compound  symmetry  case  experimental value  functional  remark  result
CuAgAu2  P4/mmm  (101) surface  -  DFT-LDA  -  surface energy 1.4 J/m2
Al₂Ga₂Co₃  R3̄m  -  -  r2SCAN meta-GGA  -  magnetic moment 0.0 μB/atom
TaCuO₃  R3̄c  -  band gap = 2.23 eV (powder, diffuse reflectance)  DD-RSH-CAM with spin-orbit coupling  -  theoretical band gap 2.8 eV
NaCuSe2  P21/c  (10-2) surface  -  r2SCAN meta-GGA  -  surface energy 0.2 J/m2
Cu₂Pd₃Ba  P6/mmm  (101̄0) surface  -  r2SCAN+rVV10  -  work function 2.6 eV
Ba2Ti6O13  C2/m  -  -  r2SCAN meta-GGA  -  density 4.79 g/cm³; energy above competing phases -9 meV/atom; cohesive energy 6.65 eV/atom
Bi₂Tl₂La₅  Cmce  -  -  r2SCAN meta-GGA  -  shear modulus 20 GPa; Young's modulus 52 GPa
tungsten trioxide (WO₃)  Pbcm  vanadium substituting for W  -  r2SCAN, against HSE06's band edges  -  defect's donor level, below the conduction-band bottom 1.63 eV; defect's acceptor level, above the valence-band top 1.27 eV; defect's deepest level, from the nearer band edge 1.27 eV
Zr6CoAl2  P-62m  -  -  r2SCAN meta-GGA  the magnetic order is undecided  largest atomic moment 0.11 μB; magnetisation 0.08 T; size of the spin polarisation at Fermi level 12 %; lead of parallel spins over the best other order 3 meV per magnetic atom
Ti₆As₂O  C2/m  -  -  r2SCAN meta-GGA  -  magnetic moment 0.0 μB/atom
In₂NaPSe₂  I4̄m2  -  -  r2SCAN+rVV10  -  magnetic moment 0.0 μB/atom
mullite-type Mn₂YO₅  -  -  -  r2SCAN+rVV10  -  density 5.38 g/cm³; energy above competing phases -58 meV/atom; cohesive energy 5.98 eV/atom
SnIrZr  P6̄2m  -  volume = 18.88 Å³/atom (diffraction)  DFT (PBEsol)  -  volume 19 Å³/atom
Ti₃Cd₂O₈  C2/m  neutral V_O  -  HSE06 hybrid DFT  -  change of the net moment by a vacancy 0.00 μB
Au₂CuSr₃  Pnma  -  -  r2SCAN+rVV10  -  formation energy -0.5 eV/atom
La₂SbN  P2₁/m  -  -  r2SCAN meta-GGA  -  bulk modulus 63 GPa
NiRh3  I4/mmm  -  -  r2SCAN meta-GGA  -  magnetic moment 0.4 μB/atom
Cu₄USi₂  Pnnm  -  -  r2SCAN meta-GGA  -  shear modulus 46 GPa; Young's modulus 124 GPa
Cr₇P₆O₂₄  P1̄  -  -  r2SCAN+rVV10  -  density 3.89 g/cm³; energy above competing phases 34 meV/atom; cohesive energy 5.53 eV/atom
Fe₅SiB₂  I4/mcm  Alᵢ  -  r2SCAN meta-GGA  -  change of the cell's net moment with one Al atom added -1.71 μB
MnTe8S6O29(SO3)  P1  -  -  HSE06 hybrid DFT  -  theoretical band gap 2.0 eV
SnHfO₄  P2/c  (010) surface, on: cation  -  r2SCAN meta-GGA  with the H2O split  adsorption energy of H2O on a metal or metalloid ion -1.38 eV; adsorption energy of H2O on a metal or metalloid ion less that of NH3 -0.06 eV
TiSc₃O  Pm3̄m  no spin  -  r2SCAN+rVV10  -  volume 17 Å³/atom
rock salt strontium telluride  Fm3̄m  neutral V_Sr  -  r2SCAN meta-GGA  -  change of the net moment by a vacancy 1.16 μB